DFT results

1. monoclinic KNbO3 in Pm: PBEsol unit-cell parameter a 3.969 Å, cell parameter along the b axis 3.969 Å, cell parameter along the c axis 4.067 Å; vs measured: KNbO3 (Pm): a = 4.05, b = 3.992, c = 4.021 Å (nanostructure, on the paper's own axes)